Calculated properties

When monoclinic Ba2(O2)F2 (space group #12) is calculated with r²SCAN, the volume is 18.0 Å³/atom.
When KNaPb2O3 (space group P2221) is calculated with r²SCAN, the volume is 19.3 Å³/atom.
When cubic SrF2 (space group Fm-3m) is calculated with r²SCAN, the volume is 16.2 Å³/atom. As measured, it has a volume of 16.26 Å³/atom (diffraction).
When monoclinic ordered Hf0.5Zr0.5S3 (space group #6) is calculated with HSE06+D3, the volume is 19.7 Å³/atom.
We ran HSE on rhombohedral Pb2MgWO6 (space group #146) and found that its volume is 12.8 Å³/atom. In the lab, Pb2MgWO6 (Pnma) shows a volume of 12.90 Å³/atom (diffraction).
We ran rev-vdW-DF2 on orthorhombic ThSbTe (space group #71) and found that its volume is 32.3 Å³/atom.
When monoclinic PbAl2I8 (space group #13) is calculated with r2SCAN+rVV10, the volume is 42.5 Å³/atom.
We ran r²SCAN on orthorhombic Na2GeO3 (space group #36) and found that its volume is 13.7 Å³/atom. In the lab, it shows a volume of 13.78 Å³/atom (diffraction).
When rhombohedral LiNiAs (space group #166) is calculated with r²SCAN, the volume is 14.7 Å³/atom.
We ran r²SCAN on rhombohedral TlLuF6 (space group #148) and found that its volume is 17.0 Å³/atom.
We ran r²SCAN on scheelite-type ScVO4 (space group I41/a) and found that its volume is 10.4 Å³/atom. Measurements on ScVO4 (I41/amd) find a volume of 11.79 Å³/atom (296 K, diffraction).
When Th3CdN (space group Pm-3m) is calculated with r²SCAN, the volume is 25.1 Å³/atom.